DFT results

Q: What does PET-OMat-S (machine-learned potential) give for MgAl2 (space group Cmcm)?
A: The formation energy from the elements is 0.02 eV atom⁻¹.

Task: estimate the MACE-MPA-0 (machine-learned potential) result for LuY3Si6N8O6 (space group Cm, #8).
Answer: formation energy from the elements -2.19 eV atom⁻¹

Task: estimate the vdW-DF2 result for Ti2SnPb3O9 (space group P4/mmm, #123) (remark: doubtful: it includes the strain energy of another functional's geometry).
Answer: formation energy from the elements -2.11 eV atom⁻¹

Q: What does LDA give for AlMgCuAs2 (space group Pmmm, #47)?
A: The formation energy from the elements is 0.03 eV atom⁻¹.

Q: What does PBEsol give for Cu4Pt (space group Immm, #71)?
A: The formation energy from the elements is -0.07 eV atom⁻¹.

Q: What does r2SCAN give for ZnSnPF (space group P4/mmm, #123)?
A: The formation energy from the elements is -0.70 eV atom⁻¹.

Q: What does r2SCAN give for TiTaHfO6 (space group Imm2, #44)?
A: The formation energy from the elements is -3.25 eV atom⁻¹.

Q: What does PBEsol give for AuScSTe (space group Pmm2, #25)?
A: The formation energy from the elements is -0.91 eV atom⁻¹.

Q: What does PBE give for SnZrBa2O6 (space group P4/mmm, #123)?
A: The formation energy from the elements is -2.74 eV atom⁻¹.

Task: estimate the PET-OMat-S (machine-learned potential) result for Al3Pt2 (space group P-3m1, #164).
Answer: formation energy from the elements -1.00 eV atom⁻¹
In experiments on it, the formation enthalpy is -475 kJ/mol (quoted from the de Boer and Pretorius compilations).

Task: estimate the LDA result for Li2SeO3 (space group Cc, #9) (remark: doubtful).
Answer: formation energy from the elements -1.82 eV atom⁻¹
As measured, Li2SeO3 (phase not stated) has a formation enthalpy of -1031.8 kJ/mol (298 K, solution calorimetry).

Q: What does PBE give for Hf3Si3P8 (space group C2) (remark: doubtful: it includes the strain energy of another functional's geometry)?
A: The formation energy from the elements is -0.38 eV atom⁻¹.

Q: What does SevenNet-l3i5 (machine-learned potential) give for ZnSnMg4O6 (space group P2/m, #10)?
A: The formation energy from the elements is -2.03 eV atom⁻¹.

Task: estimate the PBE result for Ga2Ni3Dy (space group P-62m, #189).
Answer: formation energy from the elements -0.56 eV atom⁻¹

Q: What does MACE-MPA-0+D3(BJ) (machine-learned potential) give for ZrHfO4 (space group I4_1/a, #88)?
A: The formation energy from the elements is -3.66 eV atom⁻¹.

Q: What does PBEsol give for GePb2C2Sn (space group Imm2, #44)?
A: The formation energy from the elements is 1.00 eV atom⁻¹.

Task: estimate the rVV10 result for VTi2HfSi8 (space group Pm, #6) (remark: doubtful: it includes the strain energy of another functional's geometry).
Answer: formation energy from the elements -0.34 eV atom⁻¹

Q: What does PBE give for Pt3CoGeSi3 (space group Pm, #6)?
A: The formation energy from the elements is -0.59 eV atom⁻¹.

Q: What does PBE give for Fe2Cd4Se3Te3 (space group Pm, #6)?
A: The formation energy from the elements is -0.26 eV atom⁻¹.

Task: estimate the rev-vdW-DF2 result for AlIn4N4As (space group Imm2, #44).
Answer: formation energy from the elements -0.19 eV atom⁻¹

Q: What does r2SCAN give for NbVC (space group P3m1)?
A: The formation energy from the elements is -0.55 eV atom⁻¹.

Q: What does PET-OMat-S (machine-learned potential) give for NbZr3Si4 (space group Pmmm)?
A: The formation energy from the elements is -0.49 eV atom⁻¹.

Task: estimate the PET-OMat-S (machine-learned potential) result for Zr5HfN6 (space group P2/m, #10).
Answer: formation energy from the elements -1.82 eV atom⁻¹

Task: estimate the PBEsol result for Mo3O (space group P-31c, #163).
Answer: formation energy from the elements -0.32 eV atom⁻¹